Calculated properties

## columbite-type NiV2O6 [Pbcn]
r2SCAN+U results
remark: the magnetic order is undecided
maximum local magnetic moment: 1.67 Bohr magnetons
net magnetization: 0.26 T
energy gain of the FM state over the most stable alternative spin configuration: 0.0 meV per magnetic atom

## W2Mn3Si [P63/mmc]
r2SCAN, by a search for non-collinear orders results
net magnetisation with non-collinear spins allowed: 0.00 μB per formula unit

## rhombohedral Hf4C3N [R-3m]
DFT-r2SCAN results
bulk modulus K: 252 GPa

## tetragonal scandium tungsten oxide (Sc2WO6) [P42/mnm], (110) slab
DFT-r2SCAN results
ionization potential (IP): 7.37 eV

## orthorhombic strontium orthoplumbate (Sr2PbO4) [Pbam]
DFT-HSE06 results
calculated VBM–CBM gap: 2.63 eV
observed: band gap = 1.75 eV (orthorhombic Pbam, powder, 300 K, UV-Vis diffuse reflectance)

## Li4BaAs2 [R-3m]
diffusion Monte Carlo on cohesion (with LDA's fixed nodes) results
diffusion Monte Carlo cohesive energy: 3.03 eV/atom

## Li6O(PO4)Cl [F-43m]
DFT-r2SCAN results
bulk modulus K: 66 GPa

## monoclinic RbTl2GeS3 [C2/m]
r2SCAN+rVV10 results
net spin moment: 0.00 μB per atom

## AlB2-type magnesium diboride
DFT-r2SCAN results
bulk modulus K: 153 GPa
observed: bulk modulus = 151 GPa

## orthorhombic zirconium cobalt silicide (ZrCoSi) [Pnma], double counting: fixed, kelvin: 600
r2SCAN+DMFT at 600 K with a fixed double counting results
percentage of magnetic-ion-derived states at the poorer edge of the DMFT gap Eg, reported as 0 if Eg is zero or set by a wide band: 0.00 %

## tetragonal iron aluminum silicide (Fe5AlSi4) [P4/mmm]
DFT-r2SCAN results
volume: 10.4 Å³/atom

## FeSb2O4 [P42/mbc]
r2SCAN+U results
volume: 16.0 Å³/atom
observed: volume = 15.60 Å³/atom (diffraction)

## rhombohedral zinc manganese titanium oxide (ZnMnTi2O6) [R-3]
r2SCAN+U results
maximum local magnetic moment: 4.15 Bohr magnetons
net magnetization: 0.00 T
energy gain of the FM state over the most stable alternative spin configuration: -28 meV per magnetic atom

## cubic copper ruthenium oxide (Cu3Ru4O12) [Im-3]
DFT-r2SCAN results
bulk modulus K: 241 GPa

## orthorhombic sulfur monobromide (S2Br2) [Aea2]
DD-r2SCANH with spin-orbit coupling results
offset of the lowest direct gap above the band gap computed with DD-r²SCANH: 0.19 eV

## LiBeSb [P63mc], (11-20) surface
DFT-r2SCAN results
specific surface energy: 0.70 J/m2